Calculated properties

Crystal	Symmetry	Theory	Calculated energy gap [eV]	expt.
monoclinic HgNO₃	P2₁, No. 4	G0W0 with spin-orbit coupling	5.22	-
rhombohedral Mn₃Pd₅Sn₂	R-3m, No. 166	r2SCAN meta-GGA	0.00	-
tetragonal Ga₂TeSe₂	I4₁md, No. 109	r²SCAN+rVV10	2.00	-
hexagonal Ca₃(BO₃)P	P6₃/mmc, No. 194	HSE06 hybrid DFT	3.30	-
Ti2TaSi2	P4/mbm	r2SCAN meta-GGA	0.00	-
trigonal CaCd₂Sb₂	P-3m1, No. 164	HSE06 hybrid DFT	0.81	-
monoclinic ordered Sr₀.₅Ca₀.₅O₂	C2, No. 5	HSE06 hybrid DFT	5.08	-
monoclinic ordered ZnSnAs₀.₅P₁.₅	C2, No. 5	G0W0 with spin-orbit coupling	1.36	-
monoclinic K₂Sn₂Se₅	C2/c, No. 15	HSE06 hybrid DFT	1.68	-
orthorhombic SiB₃	Imma, No. 74	HSE06 hybrid DFT	2.18	band gap 2.0 eV (diffuse reflectance)
tohdite (Al₅O₇(OH))	-	HSE06 hybrid DFT	6.95	-
monoclinic BiAlS₃	P2₁/m, No. 11	HSE06 hybrid DFT	1.89	-